Calculated properties

Within HSE06, a Ge(Mo) center (site 2 of 2) in Zn3Mo2O9 in #11 (1 in 4) (remark: doubtful: it includes the strain energy of another functional's geometry) is found to have a substitution energy E_sub of 6.50 eV.
Within MACE-MPA-0 (machine-learned potential), a Hf(Ni) center in CsCl-type NiMn (1 in 16) is found to have a substitution energy E_sub of 0.51 eV.
Within PBEsol, a (10-10)-oriented PtTe surface in #194 (14.6 Å film) is found to have a calculated E_gap of 0.00 eV. Measurements on bulk PtTe (R-3m) find a band gap of 0 eV (a metal, no gap).
A sheet of In2Ga2S3Se in Cm (2 layers) was studied in HSE06@PBE (remark: doubtful), where its electron affinity equals 4.20 eV.
Within r2SCAN, Nb8Co in #139 is found to have a near-Fermi-level density of states (DOS, window half-width ≈ 0.2 eV) of 0.886 states/eV per atom, an isotropic shear modulus μ (Hill approximation) of 48.09 GPa, a Young's modulus E in the Hill approximation of 132.7 GPa, an elastic tensor component C11 of 276.7 GPa, an elastic tensor component C12 of 146.7 GPa and an elastic tensor component C13 of 134.3 GPa.
Within WC, K substituting for La (15-fold site) in La3Cu in Pnma (1 in 24) (remark: doubtful: it includes the strain energy of another functional's geometry) is found to have a substitution energy E_sub of 1.42 eV.
ordered Sn0.4Ge0.6S0.2Te0.8 in #8 was studied in optB86b-vdW, where its mean atomic volume equals 28.0 Å^3/atom.
Within rVV10, a Li(i)⁰ center in Hf2Pt3Se5Te5 in #1 (30-atom cell, from the pure elements) is found to have an E_form of -1.12 eV.
A Co(Cu) center in CuInSiTe4 in #82 (1 in 5) was studied in r2SCAN, where its total magnetization of the cell equals 2 Bohr magnetons and its max. atomic spin moment m_s equals 1.911 Bohr magnetons.
Sr4Ca3 in #139 was studied in v2-sregTM, where its calculated E_gap equals 0.00 eV.
Within AM05, Na4Li4HfSnO8 in #2 (remark: doubtful: it includes the strain energy of another functional's geometry) is found to have a heat of formation of -1.99 eV/atom.
Within PBEsol, a (100)-oriented AuSn5Sb4 surface in #139 (8.5 Å film) is found to have a surface energy of 0.42 J/m².
Within r2SCAN, a Bi(Te) center in PtSeTe in #164 (25% Bi) is found to have a near-Fermi-level density of states (DOS, window half-width ≈ 0.4 eV) of 0.324 states/eV per atom.
NbFe2Te3 in P21/m was studied in r²SCAN+rVV10, where its near-Fermi-level density of states (DOS, window half-width ≈ 0.4 eV) equals 0.347 states/eV per atom, its spin polarization P close to the Fermi level equals -44.46 % and its max. atomic spin moment m_s equals 2.846 Bohr magnetons.
ordered Si0.75Ge0.25SSe in #1 was studied in r²SCAN+D3(BJ) (remark: doubtful), where its directionally averaged hole effective mass (harmonic mean) equals 1.957 m0.
A neutral Y vacancy (site 1 of 2) in Y2InAlN4 in Pm (32-atom cell) was studied in vdW-DF, where its total magnetization of the cell equals 3 Bohr magnetons and its max. atomic spin moment m_s equals 0.575 Bohr magnetons.
Within r2SCAN, CaAgO2 in #12 is found to have a crystallographic density D_x of 5.561 g cm⁻³, a ⟨d_NN⟩ of 2.163 Å, a unit-cell edge length a of 6.832 Å, a lattice constant b of 9.229 Å, a c of 3.409 Å and a cell angle beta (conventional cell) of 91.35 degrees.
Within r2SCAN, a neutral Cd interstitial in CdSnS2 in P4/mmm (32-atom cell, from the pure elements) (remark: doubtful: it includes the strain energy of another functional's geometry) is found to have an E_form of 2.34 eV.
Within optB88-vdW, Mg2SnSiN4 in P21 is found to have a calculated widest gap in the density of states around E_F of 2.425 eV and a calculated HOMO-LUMO energy gap ΔE_HL of 2.425 eV.
Within r2SCAN, a Pd(Cu)⁰ center (site 3 of 3) in PdCu6 in #166 (28-atom cell) (remark: doubtful: the result may have an error that comes from the set-up or the analysis) is found to have an avg. 1NN radial relaxation around the defect (+ outward, − inward) of 0.029 Å.
A Va(Ta)⁰ center (site 1 of 3) in Ta3MoAs3P in #8 (24-atom cell) was studied in r2SCAN, where its near-Fermi-level density of states (DOS, window half-width ≈ 0.4 eV) equals 0.333 states/eV per atom.
a (100)-oriented In2TeS4 surface in #87 (10.9 Å film) was studied in r2SCAN, where its ionisation energy equals 6.33 eV.
SrCu2B2O6 in I4/mcm was studied in PBEsol+DMFT (remark: not the ground state), where its largest lasting magnetic moment of any d shell in the paramagnetic regime equals 0.835 Bohr magnetons and its largest instantaneous d-shell magnetic moment equals 0.931 Bohr magnetons.
Within PET-OMat-S (machine-learned potential), Nb4Pd4SiGe3 in Pm is found to have a mean atomic volume of 16.0 Å^3/atom.
a (010)-oriented SrMgAgAl2 surface in #44 (6.8 Å film) was studied in HSE12s, where its calculated E_gap equals 0.00 eV.
Within SG4, a Fe(Mo) center (next to 4 S and 2 Se) in Mo3VS4Se4 in #44 (1 in 6) is found to have a near-Fermi-level density of states (DOS, window half-width ≈ 0.4 eV) of 0.169 states/eV per atom.
Within r2SCAN, a K(Na) center (site 1 of 2) in Na2SrSnCl6 in #146 (1 in 8) is found to have a unit-cell edge length a of 7.263 Å, a c of 18.98 Å, a mean dopant–neighbour distance over the 6 closest atoms of 3.041 Å and a change in average atomic volume of 2.388 %.
Within r²SCAN+rVV10, a Va(Sn)⁰ center in MgGaSnN3 in #9 (36-atom cell) is found to have a total magnetization of the cell of 4 Bohr magnetons and a max. atomic spin moment m_s of 0.692 Bohr magnetons.
Within HSE06, a Pd(Bi)⁰ center (5-fold site) in Sr2Pd4GeBi3 in #115 (30-atom cell, from the pure elements) (remark: doubtful: it includes the strain energy of another functional's geometry) is found to have an E_form of 1.64 eV.
A N(O) center (2-fold site) in K2H6CoP2O8 in #12 (1 in 16) was studied in r²SCAN+rVV10, where its total magnetization of the cell equals 5 Bohr magnetons and its max. atomic spin moment m_s equals 2.659 Bohr magnetons.
HfTe in #187 was studied in SOGGA11, where its near-Fermi-level density of states (DOS, window half-width ≈ 0.4 eV) equals 0.201 states/eV per atom.
Within r2SCAN, La2Cu6P3 in #189 is found to have a mean atomic volume of 16.4 Å^3/atom.